DFT results

| formula | space group | case | theory | result | lab value |
|---|---|---|---|---|---|
| BaMo(PO4)2 | C2/m | transition: Néel | PBE+U linear response | θ_CW (linear response) -20 K | Curie-Weiss temperature = -111 K (give or take 11, from the magnetic susceptibility, on a polycrystal) |
| tetragonal Cs2 I4 Mg1 | I4/mmm | - | HSEsol | magnetization M 0.0 μB per atom | - |
| rhombohedral Ag2 Cl6 Mo1 | R-3 | - | r²SCAN+U+rVV10 | ΔH_f -0.9 eV atom⁻¹ | - |
| orthorhombic F7 In2 Li1 | Cmme | - | r²SCAN | crystal density 3.83 g cm⁻³; energy relative to the most stable decomposition products 29 meV per atom; atomization energy per atom 4.11 eV atom⁻¹ | - |
| SrEuSe2 | P-3m1 | - | r²SCAN | atomic volume 30 Å3/atom | - |
| tetragonal F4 H2 O2 Sr3 | I4/mmm | - | r²SCAN+rVV10 | atomic volume 13 Å3/atom | - |
| cubic Rh1 Sn4 | Fd-3m | - | GGA-PBE | magnetization M 0.0 μB per atom | - |
| monoclinic Cl2 F2 Ru1 | P21/c | - | r²SCAN+rVV10 | spin polarisation of the current along its most favourable direction 0.0 %; max. AM spin splitting 0.00 eV; mean altermagnetic band splitting 0.000 eV; altermagnetic (AM) stabilisation energy ΔE = min(E_non-AM) − min(E_AM) -8.0 meV per magnetic atom | - |
| Li2(N3)Br | P-4m2 | - | GGA-PBE | crystal density 2.03 g cm⁻³; energy relative to the most stable decomposition products 49 meV per atom; atomization energy per atom 3.98 eV atom⁻¹ | - |
| rhombohedral Fe2 O6 Re1 Zn1 | R3 | - | r²SCAN | maximum local moment m_max 3.71 Bohr magnetons; volume magnetization μ_0M 0.00 T; energy gain of the FM state over the most stable alternative spin configuration -27 meV per magnetic atom | - |
| cubic Ge7 Ir3 | Im-3m | - | GGA-PBE | ΔH_f -0.3 eV atom⁻¹ | - |
| trigonal F6 Rb2 Zr1 | P-3m1 | - | r²SCAN | ΔH_f -3.7 eV atom⁻¹ | - |
| cubic Pt1 Sb1 Y1 | F-43m | compare: elements | RPBE | volume calculated with the RPBE functional 24.72 Å3/atom; energy of formation E_f at the RPBE level -1.203 eV atom⁻¹ | volume = 23.05 Å³/atom (diffraction) |
| cubic Cs2 F6 In1 Na1 | Fm-3m | - | Slack's formula on r²SCAN's elastic constants | phonon thermal conductivity at room temperature (Slack model) 2.3 W/mK | - |
| cubic Sb1 Zr1 | Fm-3m | - | GGA-PBE | crystal density 7.06 g cm⁻³; energy relative to the most stable decomposition products 167 meV per atom; atomization energy per atom 5.00 eV atom⁻¹; density of states at the Fermi level 0.70 per eV per atom | - |
| monoclinic B2 F7 Tl1 | C2 | - | r²SCAN0 | calculated smallest direct gap 8.76 eV; calculated band gap in the presence of spin-orbit coupling 8.19 eV; crystal density 4.06 g cm⁻³; energy relative to the most stable decomposition products 5 meV per atom | - |